DFT results

Task: estimate the PBEsol result for rhombohedral Ga2Al2BSb5 [R3m] (remark: without LO-TO splitting).
Answer: highest zone-center phonon frequency 547 cm-1

Task: estimate the PBEsol result for WFe3Si2 [P4/mmm] (+1.5% uniaxial strain along [100], other dimensions held) (remark: without LO-TO splitting).
Answer: highest zone-center phonon frequency 444 cm-1

Q: What does PBEsol give for Pb3ZnSe4 [I-42m] (on the lattice of Hg3ZnSe4) (remark: without LO-TO splitting)?
A: The highest zone-center phonon frequency is 277 cm-1.

Q: What does r2SCAN give for L12 TaRh3 [Pm-3m] (remark: without LO-TO splitting)?
A: The highest zone-center phonon frequency is 228 cm-1.

Task: estimate the MACE-MPA-0 (machine-learned potential) result for trigonal Ga3Al3N2As4 [P3m1] (remark: without LO-TO splitting).
Answer: highest zone-center phonon frequency 653 cm-1

Q: What does PBEsol give for YMoN3 [Ama2] (-0.75% biaxial strain in the (010) plane) (remark: without LO-TO splitting)?
A: The highest zone-center phonon frequency is 919 cm-1.

Task: estimate the PBEsol result for tetragonal In4GeP2S [I-42m] (remark: without LO-TO splitting).
Answer: highest zone-center phonon frequency 311 cm-1

Q: What does MEAM (force field) give for fct CoPt (uniaxial strain ∥ [001]: -1%) (remark: without LO-TO splitting)?
A: The highest zone-center phonon frequency is 225 cm-1.

Task: estimate the HSE06 result for monoclinic Tl3In2Cl2Br3 [Cm] (ε_biax = -2.4% in the (001) plane) (remark: without LO-TO splitting).
Answer: highest zone-center phonon frequency 123 cm-1

Task: estimate the r2SCAN result for rhombohedral YGaH6 (yttrium gallium hydride) [R-3m] (biaxially strained by +2% in the (0001) plane, cell otherwise fixed) (remark: without LO-TO splitting).
Answer: highest zone-center phonon frequency 1619 cm-1

Task: estimate the PBEsol result for MgLa2TiO6 [C2/m] (remark: without LO-TO splitting).
Answer: highest zone-center phonon frequency 716 cm-1
Measurements on MgLa2TiO6 (P21/c) find a highest zone-centre phonon of 722.2 cm⁻¹ (powder, Raman).

Q: What does PBEsol give for tetragonal Lu-Sc-Ti-Co compound LuScTi4Co6 [I4/mmm] (pressure: 2.5 GPa) (remark: without LO-TO splitting)?
A: The highest zone-center phonon frequency is 303 cm-1.

Task: estimate the HSE06 result for orthorhombic Mo-Ag compound Mo3Ag [Immm] (remark: without LO-TO splitting).
Answer: highest zone-center phonon frequency 258 cm-1

Task: estimate the r2SCAN+rVV10 result for orthorhombic ZrSSe [Pmn2_1] (remark: without LO-TO splitting).
Answer: highest zone-center phonon frequency 323 cm-1

Q: What does GFN1-xTB (tight binding) give for cubic ZrV3C4 (zirconium vanadium carbide) [Pm-3m] (remark: without LO-TO splitting)?
A: The highest zone-center phonon frequency is 903 cm-1.

Q: What does r2SCAN give for NaBrF2 [P63/mmc] (remark: without LO-TO splitting)?
A: The highest zone-center phonon frequency is 519 cm-1.

Task: estimate the r2SCAN result for monoclinic MgZnHgO3 (magnesium zinc mercury oxide) [P2/m] (uniaxial [001] strain of +2%, laterally clamped) (remark: without LO-TO splitting).
Answer: highest zone-center phonon frequency 661 cm-1

Q: What does HSE06+D3(BJ) give for monoclinic ordered GeS0.5Se1.5 [Cm] (biaxially strained by -3.6% in the (001) plane, cell otherwise fixed) (remark: without LO-TO splitting)?
A: The highest zone-center phonon frequency is 436 cm-1.

Q: What does rVV10 give for monoclinic Ga2Al2Te3Se3 [Cm] (same cell size and shape as Ga2Al2Te3S3) (remark: without LO-TO splitting)?
A: The highest zone-center phonon frequency is 305 cm-1.

Q: What does PBEsol give for Zn2GeO4 [Cmmm] (remark: without LO-TO splitting)?
A: The highest zone-center phonon frequency is 713 cm-1.
Measurements on Zn2GeO4 (R-3) find a highest zone-centre phonon of 802 cm⁻¹ (micro-Raman).

Q: What does PBEsol give for V4SiS8 [F-43m] (remark: without LO-TO splitting)?
A: The highest zone-center phonon frequency is 470 cm-1.

Task: estimate the PBEsol result for tetragonal Au-Ag-Zn compound Au2AgZn [P4/mmm] (pressure: 6 GPa) (remark: without LO-TO splitting).
Answer: highest zone-center phonon frequency 195 cm-1

Task: estimate the PBEsol result for MgCd2S3 [P-3m1] (-0.5% biaxial strain in the (0001) plane) (remark: without LO-TO splitting).
Answer: highest zone-center phonon frequency 319 cm-1

Task: estimate the vdW-DF2 result for trigonal CaTc2O8 (calcium technetium oxide) [P-3m1] (remark: without LO-TO splitting).
Answer: highest zone-center phonon frequency 894 cm-1